Computed values

formula; symmetry; system; theory; volume per atom [Å^3/atom]; experimental value
CuBC4N4; P-43m; -; r²SCAN; 16; -
Li6AgAuO2; P-6m2; -; GGA-PBEsol; 14; -
GaAl2PAs2; P3m1; +1.2% biaxial strain in the (0001) plane; PBEsol+D3; 22; -
indium(III) arsenate; I41/a, No. 88; -; LDA; 11; -
BaN2; C2/c; -; r2SCAN+SOC; 18; volume = 18.39 Å³/atom (295 K, diffraction)
Mo2ReSSe5; Cm, No. 8; -1.6% biaxial strain in the (001) plane; r2SCAN+rVV10; 20; -
TiCoSi; P4/nmm, No. 129; at 15 GPa; LDA; 12; -
NaCeOsH6; F-43m, No. 216; at 8 GPa; HISS; 10; -
tin(II) sulfide; P63mc, No. 186; -; rVV10; 28; SnS (Pnma): volume = 24.19 Å³/atom (diffraction)
GaAl4P5; R3m; -; PET-OMAD-S+D3(BJ) (machine-learned potential); 20; -
L12 Pt3In; -; -; LDA; 16; volume = 15.86 Å³/atom (diffraction)
ordered NiS0.5Te0.5; P-4m2, No. 115; -; GGA-PBEsol; 18; -
KRhO2; R-3m, No. 166; -; PET-MAD-S 1.6+D3(BJ) (machine-learned potential); 12; -
V4GaGe; P4/mmm, No. 123; -1% biaxial strain in the (001) plane; GGA-PBEsol; 13; -
CoCu2In2; P3m1, No. 156; at 16 GPa; r2SCAN+rVV10; 14; -
NaRhSSe; R3m, No. 160; -; r²SCAN; 19; -